Calculated properties

Compound; Symmetry; Case; Theory; Remark; Theoretical energy gap [eV]; experimental value
CsAgF2; R-3m; -; HSE06@PBE; -; 3.9; -
β-Si₃N₄; -; P63/m starting geometry; PBE; -; 4.3; Si3N4 (amorphous): band gap = 5.0 eV (298 K)
SnCdO₂; P4mm, no. 99; lattice parameters set to SnZnO₂ values; HSE06@PBE; -; 1.0; -
PbSrSn₂O₆; P4mm, no. 99; -; HSE06; -; 2.5; -
La₂FeAlO₆; I4/m, no. 87; ε_biax = +3% in the (110) plane; PBE; doubtful: the cells may be in different spin or electronic states, so their differences needn't come from the stated change; 0.4; -
Sn₂Si₆CGe₇; P3m1, no. 156; -; PBEsol; -; 0.0; -
CoFeNi₂; P4mm, no. 99; -; r²SCAN; -; 0.0; -
Mg₃As₂O₈; P2₁/c, no. 14; -; PBE0; -; 6.3; -
SnSi₄Ge₅; I4̄m2, no. 119; uniaxially strained by +1% along [110], zero transverse strain; LDA; -; 0.2; -
BaSrZr₂O₆; R3m, no. 160; -; PBEsol; -; 3.3; -
Hf₄CP₄; I4/mmm, no. 139; (001)-plane biaxial strain: -3.6%, cell clamped out of plane; PBE; -; 0.0; -
ScInN2; Pm; +1.5% uniaxial strain along [100]; LDA (VWN); -; 1.4; -
HgSnSeTe; P4/mmm; -; HSE06; -; 0.0; -
1T-SnSe₂; -; -; HSE06; -; 0.9; band gap = 1.02 eV
Pt₃Zn₃Ga₂; Pmm2, no. 25; lattice parameters set to Pt₃Zn₃Sn₂ values; PBE; -; 0.0; -
wurtzite-derived ZnSiN₂; -; -; HSE06@PBE; -; 4.7; -
MgCo₂O₃; P3m1, no. 156; under 16 GPa pressure; PBE; -; 0.0; -
Pt₃S₄; Fd3̄m, no. 227; lattice parameters set to Ni₃S₄ values; PBE; -; 0.3; -
scheelite CeGeO₄; -; -; PBEsol; -; 1.7; -
SiO₂; P6₂22, no. 180; -; LDA; -; 7.0; SiO2 (hexagonal, P3121): band gap = 8.9 eV (direct)
CaLaTi₂O₆; Fm3̄m, no. 225; under 3 GPa pressure; r²SCAN; -; 0.0; -
WZ InP; -; -; GW (G₀W₀@PBE); -; 1.1; InP (P63mc): band gap = 1.42 eV (nanostructure, 300 K, photoluminescence)
TiSnSi₂O₈; Immm, no. 71; lattice parameters set to SnGeSi₂O₈ values; PBE+U; -; 2.1; -
CuAu-ordered GaAlN2; P-4m2; -; GW (G₀W₀@PBEsol); -; 4.5; -